First-principles data

Crystal & Space group & System & Method & Remark & Result & observed \\
\hline
TaN(10-11) surface & P-62m & 7.3 Å film & DFT (PBEsol) & - & N(E) within ~0.2 eV of E_F 0.449 states/eV per atom & - \\
Bi4AuSn4Cu(100) surface & C2 & 9.9 Å film & DFT (PBE) & - & N(E) within ~0.2 eV of E_F 0.393 states/eV per atom & - \\
HgSbS3 & - & isolated sheet & PBEsol+D3 & - & valence band maximum below the vacuum level 6.02 eV & - \\
wurtzite SiC(10-10) surface & - & 16.0 Å film, hydrogen-capped & PET-OMat-S (machine-learned potential) & - & surface energy γ relative to the bulk crystal and gas-phase H2 -0.148 J/m2 & - \\
CaF2 & Pnma & neutral calcium-site vacancy, 24-atom cell & DFT (PBE) & - & total spin magnetic moment of the cell 2 Bohr magnetons; highest spin magnetic moment among all atomic sites 0.264 Bohr magnetons & - \\
Cs2S3(100) surface & Cmc21 & 7.6 Å film & DFT-LDA & - & valence band maximum below the vacuum level 4.26 eV & - \\
SnTiSSe3 & Cm & isolated sheet, 3 layers & DFT-LDA & - & N(E) within ~0.2 eV of E_F 0.247 states/eV per atom & - \\
gamma-Nb4N3 & I4/mmm & - & DFT-LDA & - & N(E) within ~0.4 eV of E_F 0.394 states/eV per atom & - \\
TiO(11-20) surface & P-6m2 & 5.6 Å film & DFT (PBEsol) & - & calculated energy gap 0.00 eV & - \\
Zn3CdO4 & P3m1 & neutral oxygen-site vacancy (site 1 of 4), 32-atom cell, from the pure elements & DFT (PBEsol) & - & formation energy 4.29 eV & - \\
SnSeS & - & sheet & HSE06 hybrid DFT & - & electron affinity 4.97 eV & - \\
Ca2Si2As2PBr3 & Cm & - & DFT (PBEsol) & - & crystal density 3.540 g/cc; average nearest-neighbor distance ⟨d_NN⟩ 2.523 Å; unit cell dimension a 18.57 Å; b 4.038 Å; unit cell dimension c 7.024 Å; interaxial angle β in the conventional cell 97.29 ° & - \\
fluorite-type CoSi2(110) surface & Fm-3m & 9.4 Å film & DFT (PBEsol) & - & average nearest-neighbor distance ⟨d_NN⟩ 2.293 Å; film thickness (nucleus to nucleus) 7.545 Å; min. internuclear distance 2.287 Å & - \\
Al3P2As(100) surface & Pmn21 & 3.9 Å film & r2SCAN+D3(BJ) & doubtful: it includes the strain energy of another functional's geometry & γ_surf 0.88 J/m2 & - \\
Zr3HfO8 & I-42m & - & optB88-vdW & - & effective mass of electrons 0.82 m_e & - \\
Hf2TiVO8 & Pm & - & r2SCAN meta-GGA & - & highest spin magnetic moment among all atomic sites 0.728 Bohr magnetons & - \\
H4MgZnO4 & C2/m & - & PBE+D4 & - & E_form -1.51 eV atom⁻¹ & - \\
WMoSe2Te2 & P3m1 & Sb substituting for Se (next to 3 Mo), 1 in 8 & r2SCAN meta-GGA & doubtful: it includes the strain energy of another functional's geometry & substitution energy E_sub 1.99 eV & - \\
delafossite AlAgO2(11-20) surface & R-3m & 4.4 Å film & HSE06@PBE & - & calculated lowest direct band-gap energy E_dir 2.781 eV & - \\
WN & P63mc & (10-10) surface, 5.0 Å film & DFT (PBE) & doubtful & N(E) within ~0.4 eV of E_F 0.791 states/eV per atom & - \\
Sn4S3Se & Pm & isolated sheet, 1 layer & DFT-LDA & doubtful & electron affinity 3.72 eV & - \\
Sn4CuAu3(100) surface & C2/m & 16.1 Å film & DFT (PBEsol) & - & γ_surf 1.03 J/m2 & - \\
AlCu & R-3m & (10-10) surface, 5.6 Å film & DFT (PBE) & - & N(E) within ~0.2 eV of E_F 0.383 states/eV per atom & - \\
wurtzite AgI & - & bromine at the iodine position, 1 in 18 & HSE06@PBE & - & calculated largest E_g near the Fermi energy 2.476 eV; calculated E_LUMO − E_HOMO 2.476 eV & undoped AgI (P63mc): band gap = 2.8 eV \\